Computed values

According to DFT-r2SCAN, the MgSSe3Zn3(010) surface [No. 8] (6.0 Å thick film) has a calculated band gap of 2.99 eV. According to SCAN, hexagonal ZrO [P-62m] has a density of states within about 0.4 eV of the Fermi level of 0.054 states/eV per atom. According to DFT-PBEsol, a tin-for-bismuth substitution in Bi2Cs3 [No. 15] (12.5% Sn doping) has a density of states within about 0.4 eV of the Fermi level of 0.842 states/eV per atom. At the HSE03 level, the Ag3Au2Cu2(100) surface [No. 65] (10.2 Å thick film) (remark: doubtful: it includes the strain energy of another functional's geometry) shows a surface energy of 0.96 J/m². At the r2SCAN-L level, a neutral Ca vacancy in SrCaCu2P2 [P-3m1] (24-atom cell) shows a density of states within about 0.4 eV of the Fermi level of 0.223 states/eV per atom. According to OFR2, AuFe2Pt [No. 123] has a density of states within about 0.2 eV of the Fermi level of 0.615 states/eV per atom, a mean Fermi velocity of 4.543 10⁵ m/s, a spin polarisation near the Fermi level of -48.52 % and a largest spin moment on one atom of 2.936 μB. According to DFT-PBEsol, the Mg2Ni3P(10-10) surface [No. 194] (8.5 Å thick film) has a surface energy of 1.68 J/m². According to DFT-r2SCAN, Au3Sb2 [No. 55] has a lattice constant a of 6.995 Å, a lattice constant b of 8.488 Å, a lattice constant c of 4.208 Å, a density of 11.09 g/cm³, a mean distance to the nearest neighbour of 2.667 Å and a shortest distance between two atoms of 2.663 Å. According to DFT-HSE06, a tin-for-arsenic substitution in AlAs2Ga3P2 [No. 115] (1/8 substitution) has a calculated widest gap near the Fermi level of 0.875 eV and a calculated gap between filled and empty levels of 0.000 eV. According to DFT-HSE06, a neutral Cd-on-Al antisite (site 1 of 2) in CdAl2S3Se [P1] (35-atom cell, from the pure elements) (remark: doubtful: it includes the strain energy of another functional's geometry) has a defect formation energy of 3.18 eV. According to DFT-r2SCAN, AlAsGa2S2Te [No. 8] has a shear modulus (Hill average) of 28.09 GPa, a Young's modulus (Hill average) of 70.40 GPa, an energy of mixing from Ga2AlAsTe3 and Ga2AlAsS3 in the Cm structure of 49.59 meV/atom, a Poisson's ratio (Hill average) of 0.253, a longitudinal speed of sound in a polycrystal of 4.468 km/s and a transverse speed of sound in a polycrystal of 2.568 km/s. At the GFN1-xTB (tight binding) level, Ti2Se5S [Pm] shows a volume of 18.0 Å³ per atom. According to r2SCAN+rVV10, a neutral Fe vacancy (site 2 of 2) in MnFe6Ga [P-6m2] (24-atom cell, from the pure elements) (remark: doubtful: it includes the strain energy of another functional's geometry) has a defect formation energy of 1.20 eV. According to DFT-PBEsol, Ge substituting for Ga (site 1 of 2) in InGaAlP3 [Pm] (1 in 4) (remark: doubtful) has a net spin moment of the cell of 0.258 μB and a largest spin moment on one atom of 0.039 μB. According to MACE-MPA-0 (machine-learned potential), the neutral antimony vacancy in Li2NaSb [No. 225] (pure-element reservoirs, 32-atom supercell) has a defect formation energy of 3.25 eV. According to PBEsol+U, a vanadium-for-titanium substitution in CdK2O4Ti [No. 82] (1/4 substitution) has a net spin moment of the cell of 1 μB and a largest spin moment on one atom of 0.912 μB. At the DFT-r2SCAN level, neutral antisite selenium on the germanium sublattice in Cu2GeHgSe2Te2 [No. 42] (cell size N_atoms = 32) shows a mean outward shift of the defect site's first shell of neighbours of 0.219 Å and a largest shift of a host atom of 0.342 Å. At the DFT-r2SCAN level, Ni4O8Sr [No. 166] shows a density of states within about 0.4 eV of the Fermi level of 0.354 states/eV per atom, a spin polarisation near the Fermi level of 12.73 % and a largest spin moment on one atom of 1.670 μB. According to DFT-HSE06, the FeSi-type AlPd(110) surface (10.3 Å thick film) (remark: doubtful) has a density of states within about 0.2 eV of the Fermi level of 0.356 states/eV per atom. At the DFT-HSE06 level, BrCl3H2LiRb [No. 1] shows an energy of mixing from RbLiH2Cl4 and RbLiH2Br4 in the I222 structure of -5.721 meV/atom. According to DFT-PBEsol, a zinc-for-cadmium substitution in CdCu2SnTe4 [No. 121] (1/4 substitution) has a substitution energy of 0.00 eV. According to optB88-vdW, barium diselenide [No. 15] has a volume of 34.3 Å³ per atom. Measurements on BaSe2 (C2/c) find a volume of 33.10 Å³/atom (diffraction). At the HISS level, the (010) surface of FePtCu [Imm2] (9.1 Å film) shows a net moment of 1.25 μB per atom. According to DFT-PBEsol, Cd3MgS3Se [No. 8] has a volume of 25.0 Å³ per atom. According to DFT-HSE06, the clinopyroxene manganese metagermanate(001) surface (10.3 Å thick film) (remark: not the ground state) has an ionization potential of 6.07 eV. At the DFT-PBEsol level, the BiGaSe3(010) surface [No. 11] (3.9 Å thick film) shows a surface energy of 0.21 J/m². According to DFT-r2SCAN, the Co8Mo(001) surface [No. 139] (7.0 Å thick film) (remark: doubtful) has a density of states within about 0.2 eV of the Fermi level of 0.854 states/eV per atom, a spin polarisation near the Fermi level of -35.86 % and a largest spin moment on one atom of 1.947 μB. According to SCAN, a sulfur-for-carbon substitution in CHf2N3Ti2 [No. 123] (1/4 substitution) has a density of states within about 0.4 eV of the Fermi level of 0.378 states/eV per atom. At the PET-OMat-S (machine-learned potential) level, Ba3Ag7In2 [R-3m] shows an energy of formation of -0.21 eV per atom. According to DFT-HSE06, a ruthenium-for-rhodium substitution (site 1 of 3) in LaRh4Sb3Sr2 [No. 21] (1/12 substitution) has a substitution energy of 0.66 eV. According to DFT-PBEsol, the neutral yttrium vacancy (site 4 of 4) in InN8ScY6 [No. 10] (cell size N_atoms = 32) (remark: doubtful: the moment doesn't fit the electron count, so bands are partly filled on this k-mesh) has a net spin moment of the cell of 2.329 μB and a largest spin moment on one atom of 0.243 μB. According to TM, As3NO2Si4 [No. 1] has an onset of strong absorption (10 per μm) of 2.554 eV, a reflectance at 589 nm of 28.96 %, a refractive index at 589 nm of 3.318, an extinction coefficient at 589 nm of 0.191, a refractive index at 193 nm of 1.818 and an extinction coefficient at 193 nm of 1.896.